[HSE] KNO (space group P-1): calculated band gap = 3.94 eV
[HSE] Rb2GeS3 (space group C2/m): calculated band gap = 3.41 eV
[r²SCAN] ThIr (space group Pnma): calculated band gap = 0.00 eV [observed: ThIr (CrB type, oC8, Cmcm): band gap 0 eV (a metal, no gap)]
[HSE] KHS (space group R3m): calculated band gap = 4.49 eV
[HSE] In7Te10 (space group R32): calculated band gap = 1.72 eV
[HSE] HgTiO3 (space group R-3c): calculated band gap = 2.79 eV
[an optimally tuned hybrid] chalcopyrite BeCN2: calculated band gap = 5.97 eV
[r²SCAN+rVV10] tetradymite (Bi2Te2S) (space group R-3m): calculated band gap = 0.60 eV [observed: band gap 0.22 eV (polycrystal, from the Seebeck coefficient against temperature)]
[r²SCAN] CsZnSb2 (space group P21/c): calculated band gap = 0.60 eV
[r²SCAN+rVV10] NaCaTaSeS3 (space group Pnma): calculated band gap = 2.71 eV
[an optimally tuned hybrid with spin-orbit coupling] rock-salt AgBr (space group Fm-3m): calculated band gap = 2.78 eV [observed: band gap 2.8 eV (probably from optical gap)]
[HSE] BaZnSbF (space group P4/nmm): calculated band gap = 0.11 eV